First-principles data

Q: What does PBEsol give for BaO₆PbTi₂ [I4mm]?
A: The lattice constant a is 5.552 Å, the lattice constant c is 8.162 Å, the density is 7.079 g/cm³ and the mean distance to the nearest neighbour is 2.043 Å.

Q: What does PBEsol give for C₂Co₃Fe₃Zn₂ [P4mm] (biaxially strained by -1% in the (001) plane)?
A: The lattice constant a is 3.669 Å, the lattice constant c is 7.456 Å, the density is 8.256 g/cm³, the mean distance to the nearest neighbour is 1.991 Å, the shortest distance from C to its first shell of neighbours is 1.835 Å and the longest distance from C to its first shell of neighbours is 1.874 Å.

Q: What does PBEsol give for Se [Pmma] (biaxially strained by +1.5% in the (010) plane)?
A: The lattice constant a is 8.006 Å, the lattice constant b is 2.756 Å, the lattice constant c is 4.099 Å, the density is 5.799 g/cm³, the mean distance to the nearest neighbour is 2.645 Å and the shortest distance from Se to its first shell of neighbours is 2.645 Å.
Experiment gives unstrained Se (grey, P3121) a density of 4.82 g/cm³ (293 K).

Q: What does PBEsol give for HfO₈Si₂Zr [I4̄m2] (biaxially strained by +1% in the (110) plane)?
A: The lattice constant a is 6.584 Å, the lattice constant c is 6.033 Å, the density is 5.765 g/cm³, the mean distance to the nearest neighbour is 1.717 Å, the shortest distance from O to its first shell of neighbours is 1.637 Å and the longest distance from O to its first shell of neighbours is 1.638 Å.

Q: What does PBEsol give for Li₂NbO₆Ta [R3] (+3.6% uniaxial strain parallel to [0001])?
A: The lattice constant a is 5.085 Å, the lattice constant c is 14.29 Å, the density is 5.976 g/cm³, the mean distance to the nearest neighbour is 1.928 Å, the shortest distance from Ta to its first shell of neighbours is 1.903 Å and the longest distance from Ta to its first shell of neighbours is 2.108 Å.

Task: estimate the PBEsol result for GeO₄Si [P4̄2₁m] (biaxially strained by -1% in the (001) plane).
Answer: lattice constant a 4.262 Å, lattice constant c 5.614 Å, density 5.364 g/cm³, mean distance to the nearest neighbour 1.795 Å, shortest distance from O to its first shell of neighbours 1.780 Å and longest distance from O to its first shell of neighbours 1.881 Å

Q: What does PBE give for Co₂Fe₅ [Fmmm] (biaxially strained by +1.2% in the (001) plane)?
A: The lattice constant a is 2.871 Å, the lattice constant b is 4.078 Å, the lattice constant c is 27.91 Å, the density is 8.071 g/cm³, the mean distance to the nearest neighbour is 2.454 Å and the shortest distance from Fe to its first shell of neighbours is 2.448 Å.

Q: What does PBE give for CdSe₄Zn₃ [Pmm2] (biaxially strained by +1.2% in the (100) plane)?
A: The lattice constant a is 4.087 Å, the lattice constant b is 8.386 Å, the lattice constant c is 5.931 Å, the density is 5.101 g/cm³, the mean distance to the nearest neighbour is 2.523 Å and the shortest distance from Zn to its first shell of neighbours is 2.499 Å.

Q: What does r2SCAN give for HfNbO₈Ti₂ [Pmmm] (biaxially strained by -1.2% in the (001) plane)?
A: The lattice constant a is 3.026 Å, the lattice constant b is 6.540 Å, the lattice constant c is 6.749 Å, the density is 6.155 g/cm³, the mean distance to the nearest neighbour is 1.983 Å and the shortest distance from O to its first shell of neighbours is 1.934 Å.

Q: What does rev-vdW-DF2 give for Mo₂Se₃Te₅W₂ [P3m1] (biaxially strained by +1.6% in the (0001) plane)?
A: The lattice constant a is 3.503 Å, the lattice constant c is 27.15 Å, the density is 8.258 g/cm³, the mean distance to the nearest neighbour is 2.670 Å, the shortest distance from W to its first shell of neighbours is 2.730 Å and the longest distance from W to its first shell of neighbours is 2.732 Å.

Task: estimate the PBE result for N₈Nb₄Ta₃Zr [P3m1] (biaxially strained by +0.75% in the (0001) plane).
Answer: lattice constant a 3.021 Å, lattice constant c 22.27 Å, density 10.54 g/cm³, mean distance to the nearest neighbour 2.218 Å, shortest distance from Nb to its first shell of neighbours 2.189 Å and longest distance from Nb to its first shell of neighbours 2.245 Å

Task: estimate the PBEsol result for InCuO [Aem2] (-1% uniaxial strain along [100]).
Answer: lattice constant a 10.35 Å, lattice constant b 6.347 Å, lattice constant c 6.030 Å, density 6.517 g/cm³, mean distance to the nearest neighbour 1.985 Å and shortest distance from In to its first shell of neighbours 2.102 Å

Task: estimate the PBE result for Al₂LaO₆Y [I4̄2m].
Answer: lattice constant a 5.317 Å, lattice constant c 7.601 Å, density 5.838 g/cm³ and mean distance to the nearest neighbour 2.012 Å

Task: estimate the PBEsol result for PtSi₄Ti₂Zr [Pm] (biaxially strained by -0.5% in the (001) plane).
Answer: lattice constant a 4.917 Å, lattice constant b 3.689 Å, lattice constant c 6.778 Å, density 6.678 g/cm³, mean distance to the nearest neighbour 2.471 Å and shortest distance from Pt to its first shell of neighbours 2.435 Å

Task: estimate the rVV10 result for Au₃Co₂In₃ [P3m1].
Answer: lattice constant a 3.926 Å, lattice constant c 12.94 Å, density 10.12 g/cm³, mean distance to the nearest neighbour 2.652 Å, shortest distance from Au to its first shell of neighbours 2.469 Å and longest distance from Au to its first shell of neighbours 2.996 Å

Task: estimate the PBE result for LiSbTe₂ [R3m].
Answer: lattice constant a 5.090 Å, lattice constant c 19.75 Å, density 4.315 g/cm³ and mean distance to the nearest neighbour 2.822 Å

Task: estimate the PBE result for Bi₂Ni [C2/m].
Answer: lattice constant a 13.07 Å, lattice constant b 4.104 Å, lattice constant c 5.558 Å, density 10.81 g/cm³, mean distance to the nearest neighbour 2.715 Å and β of the conventional cell 100.7 °

Q: What does r2SCAN give for GeNi₄Sn [P6̄m2] (P = 7.5 GPa)?
A: The lattice constant a is 4.079 Å, the lattice constant c is 5.056 Å, the density is 9.713 g/cm³, the mean distance to the nearest neighbour is 2.389 Å, the shortest distance from Ni to its first shell of neighbours is 2.355 Å and the longest distance from Ni to its first shell of neighbours is 2.690 Å.

Task: estimate the r2SCAN result for Sr2HfPbO6 [Fm-3m] (at 3 GPa).
Answer: lattice constant a 8.279 Å, density 7.688 g/cm³ and mean distance to the nearest neighbour 2.217 Å

Task: estimate the PBE result for half-Heusler PtSnTi [F4̄3m].
Answer: lattice constant a 6.231 Å, density 9.931 g/cm³ and mean distance to the nearest neighbour 2.698 Å
When it is measured, a = 6.16 Å (diffraction).

Q: What does PBEsol give for rock-salt SY (P = 2 GPa)?
A: The lattice constant a is 5.424 Å, the density is 5.035 g/cm³, the mean distance to the nearest neighbour is 2.712 Å, the shortest distance from S to its first shell of neighbours is 2.712 Å, the longest distance from S to its first shell of neighbours is 2.712 Å and the change in volume is -1.829 %.
Experimentally, SY (NaCl structure, Fm-3m) at ambient pressure has a = 5.5 Å. Experimentally, SY (cubic, Fm-3m) at ambient pressure has a density of 4.95 g/cm³ (theoretical density).

Task: estimate the PBE result for LiY2Zn8In [Pmmm].
Answer: lattice constant a 4.427 Å, lattice constant b 6.558 Å, lattice constant c 7.700 Å, density 6.111 g/cm³ and mean distance to the nearest neighbour 2.693 Å

Q: What does PBE+D3(BJ) give for ISbTe [P2₁/c] (remark: doubtful)?
A: The lattice constant a is 7.334 Å.

Task: estimate the PBE result for CMn₃Si [I4/mcm].
Answer: lattice constant a 5.188 Å and lattice constant c 7.881 Å